DFT results

Calculations on 1T-PtSe2 (P-3m1) with rev-vdW-DF2 yield a DOS near EF (about ±0.2 eV) of 0.225 states/eV per atom.
Calculations on WMo (Cmmm) (-3% biaxial strain in the (001) plane) with revTPSS yield a calculated Eg of 0.00 eV.
Calculations on SnSrS3 (R3m) with HSE06@PBE yield a calculated lowest direct bandgap of 0.925 eV.
Calculations on NiCoRuNb (Pmmm) with PBE yield a calculated Eg of 0.00 eV.
With PBE, we obtain for ordered W0.75Mo0.25O3 (P4mm) (external pressure of 4 GPa) (remark: doubtful) a hole effective mass mh* harmonically averaged over directions of 1.647 m_e.
Measurements on unstrained Ni (Fm-3m) find a volume of 10.94 Å³/atom (diffraction). Calculations on hcp Ni (P63/mmc) (uniaxial strain ∥ [1-100]: +0.8%) with PBEsol yield a mean atomic volume of 10.4 Å3/atom.
With MACE-MPA-0 (machine-learned potential), we obtain for ordered PtGe0.5Si0.5 (Pmn21) an E_form of -0.59 eV per atom.
Calculations on Ag2ClF (P4/mmm) with r²SCANh yield a calculated lowest direct bandgap of 3.618 eV.
With LDA, we obtain for SnAsGe2 (Pmm2) an E_form of 0.14 eV per atom.
Calculations on HfSiC2 (Cm) with rVV10 (remark: doubtful: it includes the strain energy of another functional's geometry) yield an E_form of -0.12 eV per atom.
Calculations on ScCsTl2F6 (I4/m) with r²SCAN0 yield a calculated lowest direct bandgap of 6.389 eV.
With PBE+U, we obtain for NiFeAs2O8 (Pc) an E_form of -1.47 eV per atom.